[hybrid DFT (HSE06)] Z phase (TaCrN), -0.75% biaxial strain in the (001) plane: calculated band-gap energy = 0.0 eV
[hybrid DFT (HSE06)] tetragonal VPt2 in I4/mmm, No. 139: calculated band-gap energy = 0.0 eV
[DFT (r2SCAN)] monoclinic SrMgZnAgSi2 in Cm, No. 8: calculated band-gap energy = 0.0 eV
[DFT (r2SCAN)] PdZn5 in P2/m: calculated band-gap energy = 0.0 eV
[hybrid DFT (HSE06)] rhombohedral KZn2BO3Cl2 in R32, No. 155, +1.5% biaxial strain in the (0001) plane: calculated band-gap energy = 5.5 eV [measured: unstrained KZn2BO3Cl2 (R32): optical gap 6.39 eV (UV absorption)]
[PBE0] monoclinic CuCdGaS3 in Cm, No. 8, +1.5% biaxial strain in the (001) plane: calculated band-gap energy = 2.1 eV
[DFT (PBEsol)] trigonal InGa5As6 in P3m1, No. 156, on the lattice of InGa5P6: calculated band-gap energy = 0.4 eV
[DFT (r2SCAN)] orthorhombic calcium indate (CaIn2O4) in Cmcm, No. 63, on the lattice of CaSc2O4: calculated band-gap energy = 2.7 eV [measured: unstrained CaIn2O4 (Pnma): band gap 3.2 eV (powder, approximate, RuO2-loaded photocatalyst)]
[PBE0] gallium antimonide (GaSb), +0.75% shear strain between [110] and [001]: calculated band-gap energy = 1.3 eV [measured: unstrained GaSb (sphalerite, F-43m): band gap 0.72 eV (at Γ)]
[hybrid DFT (HSE06)] monoclinic Nb3W2Mo in P2/m, No. 10: calculated band-gap energy = 0.0 eV
[DFT (r2SCAN)] orthorhombic VMoIrRh in Pmmm, No. 47: calculated band-gap energy = 0.0 eV
[DFT (r2SCAN)] tetragonal ordered Sr0.5Ca0.5S in P4/mmm, No. 123, -1.5% biaxial strain in the (001) plane: calculated band-gap energy = 2.8 eV
[MS-B86bl] cubic Mn3ZnC in Pm-3m, No. 221, +1.2% biaxial strain in the (110) plane: calculated band-gap energy = 0.0 eV
[hybrid DFT (HSE06)] Si4C3Ge in P-43m, +0.5% biaxial strain in the (001) plane: calculated band-gap energy = 0.0 eV
[HISS] tetragonal ordered CdS0.75Se0.25 in I4/mmm, No. 139, +2% uniaxial strain along [100], other dimensions held: calculated band-gap energy = 1.2 eV
[DFT (PBEsol)] ZnS in P63mc, at 10 GPa: calculated band-gap energy = 2.5 eV [measured: ZnS (phase not stated) at ambient pressure: band gap 3.7 eV (298 K)]
[SCAN] tetragonal zinc tin phosphide (ZnSnP2) in P-4m2, No. 115, +0.8% biaxial strain in the (001) plane: calculated band-gap energy = 0.8 eV [measured: unstrained ZnSnP2 (I-42d): band gap 1.66 eV (298 K, direct)]
[mBEEF] hcp elemental silver in P63/mmc, No. 194, +6.75% shear strain between [0001] and [11-20]: calculated band-gap energy = 0.0 eV [measured: unstrained Ag (Fm-3m): band gap 0 eV (a metal, no gap)]
[hybrid DFT (HSE06)] Cd5PbSSe5 in R3: calculated band-gap energy = 1.1 eV
[DFT (r2SCAN)] rhombohedral Ba2Rh2Zn in R-3m, No. 166, -0.8% biaxial strain in the (0001) plane: calculated band-gap energy = 0.0 eV
[hybrid DFT (HSE06)] trigonal CaZn2O3 in P31m, No. 157: calculated band-gap energy = 3.2 eV
[hybrid DFT (HSE06)] orthorhombic Y2MnRe3Al4C2 in Fmmm, No. 69 (remark: doubtful): calculated band-gap energy = 0.0 eV
[PBEsol0] rhombohedral In3Al2P2Sb3 in R3m, No. 160, +3% biaxial strain in the (0001) plane, other dimensions held: calculated band-gap energy = 0.9 eV
[DFT (PBEsol)] InAlN2 in R3m, +0.8% biaxial strain in the (10-10) plane: calculated band-gap energy = 0.7 eV [measured: Al0.5In0.5N (alloy, wurtzite, P63mc): optical gap 2.56 eV (film, sputtered on sapphire, degenerate n-type 10^20-10^21 cm-3, Burstein-Moss shifted)]
[HISS] tetragonal AuCuAl2Te4 in I-42m, No. 121: calculated band-gap energy = 1.7 eV
[HISS+SOC] orthorhombic LaInGaSn in Pmmm, No. 47: calculated band-gap energy = 0.0 eV
[evGW0@r2SCAN] orthorhombic TaNbV2O10 in Amm2, No. 38: calculated band-gap energy = 3.5 eV
[hybrid DFT (HSE06)] Mg3CdSSeTe2 in Cm, at 3 GPa: calculated band-gap energy = 2.5 eV
[r2SCAN+D3(BJ)] monoclinic AgNCO in P21/m, No. 11: calculated band-gap energy = 3.4 eV
[LAK] orthorhombic Ca2RuIrGaSi in Pmm2, No. 25, +4.5% shear strain between [010] and [100]: calculated band-gap energy = 0.0 eV
[B1WC] tetragonal RbClF in I4/mmm, No. 139: calculated band-gap energy = 4.7 eV
[hybrid DFT (HSE06)] rhombohedral Mg3Rh3Ge in R-3m, No. 166: calculated band-gap energy = 0.0 eV